First-principles data

LaIr2Si2 [I4/mmm]
functional: r²SCAN
volume: 18 Å³/atom
measured: volume = 17.18 Å³/atom (diffraction)

Mg47Zn6RuN36 [P-6, No. 174]
functional: r²SCAN
calculated band gap: 0.8 eV

Bi2Hf24Zr11Ge11O96 [Imm2, No. 44]
functional: r²SCAN
net moment: 0.0 μB/atom

SbAs3O6 [P212121, No. 19]
functional: r2SCAN+rVV10
density: 4.74 g/cm³
energy above competing phases: 42 meV/atom
cohesive energy: 4.21 eV/atom

Fe2Pd5 (221) surface [C2/c, No. 15]
functional: r²SCAN
surface energy: 1.7 J/m2

zircon-type tantalum orthoborate
functional: r2SCANh
volume: 9 Å³/atom
measured: volume = 8.82 Å³/atom (diffraction)

CsVTeO6 [Ima2, No. 46]
functional: HSE06
calculated least direct gap: 3.47 eV

VRe4B3 [I4/mcm], (101) surface
functional: PBEsol
work function: 4.9 eV

ZrAg3 [I4/mmm, No. 139]
functional: r²SCAN
bulk modulus: 118 GPa

CaPb2ZnTe2O12 [P-3, No. 147]
functional: r2SCAN+rVV10
net moment: 0.0 μB/atom

MgCd2ZnO4 [Imma, No. 74]
functional: HSE06
net moment: 0.0 μB/atom

KPb5LuO12 [C2/m, No. 12]
functional: r2SCAN+rVV10
shear modulus: 27 GPa
Young's modulus: 71 GPa